Simulation summary

Lu3 Sc5 Te1 (No. 189) was studied in SevenNet-0 (machine-learned potential), where its bulk modulus equals 59 GPa. Within DFT-r2SCAN, As2 Fe2 K1 (No. 139) is found to have a density of states within about 0.2 eV of the Fermi level of 0.569 states/eV per atom, a spin polarisation near the Fermi level of -17.11 % and a largest spin moment on one atom of 1.394 μB. Within PBE+D3(BJ), a neutral Te-on-Se antisite defect (next to 1 Bi and 2 Sb) in Bi2 Sb2 Se3 Te3 (No. 1) (30-atom simulation cell) is found to have a theoretical gap between filled and empty levels of 0.176 eV. Within revPBE, K1 La1 O2 (No. 166) is found to have a theoretical widest gap near the Fermi level of 3.942 eV and a theoretical gap between filled and empty levels of 3.942 eV. Within r2SCAN+rVV10+SOC, a (010)-oriented surface of Ca1 Ga1 Pt1 (No. 62) (thickness t = 8.8 Å) is found to have a work function of 3.65 eV. A neutral Ca-on-La antisite in Ca3La3Pb2 (R-3m) (32-atom cell, from the pure elements) was studied in PBE+D3 (remark: doubtful: it includes the strain energy of another functional's geometry), where its formation energy equals 0.21 eV. A (11-20)-oriented surface of In1 Sc2 (No. 194) (thickness t = 5.1 Å) was studied in DFT-PBE, where its surface energy equals 1.10 J/m2. Ti2NP (R-3m) was studied in DFT (LDA), where its density of states within about 0.2 eV of the Fermi level equals 0.395 states/eV per atom and its mean Fermi velocity equals 2.869 10⁵ m/s. A neutral C vacancy (site 5 of 8) in C8 Hf2 Nb3 Ta3 (No. 1) (relative to the pure elements, supercell of 32 atoms) was studied in PET-OMat-S (machine-learned potential), where its formation energy equals 0.77 eV. Ge1 Sc2 Se2 Te2 (No. 160) was studied in rVV10, where its lattice constant a equals 3.991 Å and its lattice constant c equals 41.46 Å. Within HSE06@PBE, N on the O site (next to 3 Ga) in Al1 Ga1 O3 (No. 8) (dopant: N, 5.56%) is found to have a theoretical gap between filled and empty levels of 3.158 eV, a net spin moment of the cell of 1 μB and a largest spin moment on one atom of 0.296 μB. In experiments on SnO (P4/nmm), the formation enthalpy is -285.8 kJ/mol, or -1.481 eV/atom (298 K, Barin thermochemical tables). Within PBE+D3(BJ), romarchite (SnO) is found to have a formation energy of -1.37 eV/atom. The (10-10) surface of TiMoN2 (P-3m1) (9.8 Å film) was studied in AM05, where its density of states within about 0.2 eV of the Fermi level equals 0.446 states/eV per atom. Within DFT-PBEsol, Ag on the Mn site in Mn1 N2 O6 (No. 205) (1 of 4 replaced) is found to have a lattice constant a of 7.678 Å, a mean distance from the doped site to its 6 nearest neighbours of 2.414 Å and a change in volume per atom of 1.373 %. Pb on the Mg site in Ga3 Mg1 (No. 194) (1 of 6 replaced) was studied in SCAN, where its density of states within about 0.4 eV of the Fermi level equals 0.399 states/eV per atom. A two-dimensional structure of Mg1 O4 Sn3 (No. 25) (number of layers: 1) was studied in revTPSS (remark: doubtful), where its ionization energy equals 5.49 eV.